Computed values

PdPtSi2 (P21/m, #11) was studied in r2SCAN meta-GGA, where its average volume per atom equals 14.9 A^3/atom.

KIn5S8 (C2/m) was studied in r²SCAN+rVV10, where its average volume per atom equals 23.5 A^3/atom.

Mn2GeS4 (Pnma) was studied in r2SCAN meta-GGA, where its average volume per atom equals 20.2 A^3/atom. As measured, it has a volume of 20.55 Å³/atom (diffraction).

Within r2SCAN meta-GGA, Ti8C4N (R-3m, #166) is found to have an average volume per atom of 12.2 A^3/atom.

ScTe (P63/mmc, #194) was studied in DFT (PBEsol), where its average volume per atom equals 24.4 A^3/atom. Experiment gives it a volume of 24.71 Å³/atom (293 K, diffraction).

CuCd2BO4 (I-42m) was studied in HSE06 hybrid DFT, where its average volume per atom equals 11.8 A^3/atom.

Mn3FeS6 (R-3, #148) was studied in r2SCAN meta-GGA, where its average volume per atom equals 17.7 A^3/atom.

Ba3CaPd (Cm, #8) was studied in BEEF-vdW, where its average volume per atom equals 46.0 A^3/atom.

Cd3ZnS4 (P-43m, #215) was studied in r2SCAN meta-GGA, where its average volume per atom equals 23.8 A^3/atom.

Within r2SCAN meta-GGA, Zr2SnC MAX phase is found to have an average volume per atom of 18.1 A^3/atom.

Within r²SCAN+rVV10, Bi2Si3O9 (P63/m, #176) is found to have an average volume per atom of 13.5 A^3/atom.

Pd5P2 (C2/c, #15) was studied in r2SCAN meta-GGA, where its average volume per atom equals 14.9 A^3/atom.

Within r2SCAN meta-GGA, Fe3Rh5 (Cmmm, #65) is found to have an average volume per atom of 13.5 A^3/atom.

KAsO3 (P212121, #19) was studied in HSE06+D3, where its average volume per atom equals 16.9 A^3/atom. When KAsO3 (P21/c) is measured, the volume is 17.39 Å³/atom (300 K, diffraction).

Y4O4S3 (Cm, #8) was studied in HSE06 hybrid DFT, where its average volume per atom equals 16.9 A^3/atom.

Within r2SCAN meta-GGA, HfSbTe (C2/m, #12) is found to have an average volume per atom of 25.1 A^3/atom.

Within r²SCAN+rVV10, Mg3MnSe4 (P-43m) is found to have an average volume per atom of 25.8 A^3/atom.

ZrS3 (P21/m) was studied in r²SCAN+rVV10, where its average volume per atom equals 20.9 A^3/atom.

Within HSE06 hybrid DFT, Y2AgTe (Cmcm) is found to have an average volume per atom of 27.2 A^3/atom.

Within HSE06 hybrid DFT, ScSbS3 (Pnma, #62) is found to have an average volume per atom of 23.7 A^3/atom.

Ti3O5 (C2/m, #12) was studied in r2SCAN meta-GGA, where its average volume per atom equals 10.8 A^3/atom. In the lab, it shows a volume of 10.93 Å³/atom (diffraction).

Within r2SCAN meta-GGA, La10Sn3Te3 (P-62m, #189) is found to have an average volume per atom of 33.4 A^3/atom.

Within r2SCAN meta-GGA, Hg2ZnS3 (Cmc21, #36) is found to have an average volume per atom of 23.6 A^3/atom.

Cu3VTe4 (P-43m, #215) was studied in HSE06 hybrid DFT, where its average volume per atom equals 26.7 A^3/atom.